Simulation summary

Formula  Space group  Case  Functional  Remark  Result  observed
monoclinic CuAgZn4Al2Se8  Cm  -  DFT (r2SCAN)  -  volume per atom 23.1 Å³ per atom  -
rhombohedral Na3CrH6  R-3  -  hybrid DFT (HSE06)  -  calculated widest gap in the density of states around E_F 4.702 eV; calculated E_gap (HOMO-LUMO) 4.702 eV; highest spin moment of any atom 2.352 Bohr magnetons  -
TaSe2  Cmce  sheet, 3 layers  HSEsol+SOC  -  work function 5.59 eV  TaSe2 (P63/mmc): work function = 5.5 eV (film, 4 layers, in-situ ultraviolet photoemission)
orthorhombic Hf3Nb6Al5Hg  Cmmm  closely spaced impurity pair  DFT (r2SCAN)  -  density of electronic states g(E) within roughly 0.4 eV on either side of the Fermi level 0.708 states/eV per atom; defect–defect interaction energy (negative if attractive) -0.035 eV  -
rhombohedral Mg2Hf2Pt3  R-3m  -  MACE-MPA-0 (machine-learned potential)  -  K_0 108 GPa  -
monoclinic CuCo2Ge2  P2/c  silicon dopant on a germanium site (9-fold site), substitution level 1/12  DFT (r2SCAN)  -  lattice parameter a 3.831 Å; lattice parameter b 6.601 Å; cell length c 4.943 Å; average of the 9 shortest interatomic distances from the doping site 2.468 Å; volumetric strain based on volume per atom -0.640 %  -
NbFe4B2  -  (100) thin film, ca. 8 Å thick, in the ordered crystal's own setting, outermost Fe sites occupied by Co  hybrid DFT (HSE06)  doubtful  work function 4.46 eV  -
hexagonal HfV6Sn6  P6/mmm  (10-11) face, film 8.3 angstroms in thickness  optB88-vdW  -  work function 4.53 eV  -